compound; symmetry; system; theory; result; expt.
LiAg₂Si; Fm3̄m; -; DFT-PBEsol; "density of electronic states g(E) within roughly 0.2 eV on either side of the Fermi level 0.237 states/eV per atom; mean magnitude of the group velocity on the Fermi surface 11.14 10⁵ m/s; G_VRH 38.79 GPa; aggregate Young's modulus Y (VRH) 102.3 GPa; elastic constant C11 116.4 GPa; elastic constant C12 82.74 GPa"; -
CaPd₂As₂; I4/mmm; -; DFT-PBEsol; lowest ω_opt(Γ) (< 0 if imaginary) 44.82 cm-1; -
BaTiF6; R-3m; -; DFT (r2SCAN); "density ρ 4.356 g/cm^3; avg. NN distance r_NN 1.989 Å; length of lattice vector a 7.396 Å; c-axis length 7.224 Å; average of the 6 shortest interatomic distances from the Ti site 1.876 Å"; a = 7.368, c = 7.252 Å (single crystal, single-crystal X-ray diffraction)
ordered In₀.₅Ga₀.₅N; P4̄m2; biaxial ε_∥ = +2%, (110) plane; HSE06@PBE; computed band gap E_g 1.14 eV; In0.5Ga0.5N (alloy, wurtzite, P63mc): band gap = 1.75 eV (film, 295 K, optical absorption)